DFT results

When Rb2SrGeO4 in Pc is calculated with r2SCAN, the average volume per atom is 20.7 Å³/atom.
When hexagonal Sn6Rh4Ba in P-6m2 is calculated with r2SCAN, the average volume per atom is 20.9 Å³/atom.
When trigonal W2KRb2CsO8 in P-3m1 is calculated with r2SCAN, the average volume per atom is 20.9 Å³/atom.
We ran r2SCAN on h-lithium borohydride and found that its average volume per atom is 9.1 Å³/atom.
When Tc2OsC in P-3m1 is calculated with r2SCAN, the average volume per atom is 11.9 Å³/atom.
When trigonal germanium dibromide in P-3 is calculated with r²SCAN+rVV10, the average volume per atom is 30.1 Å³/atom. Measurements on GeBr2 (P21/c) find a volume of 30.49 Å³/atom (diffraction).
When VFeP in Pnma is calculated with r2SCAN, the average volume per atom is 11.3 Å³/atom.
When hexagonal Ni3Li5N3 in P-62m is calculated with PBE, the average volume per atom is 11.7 Å³/atom.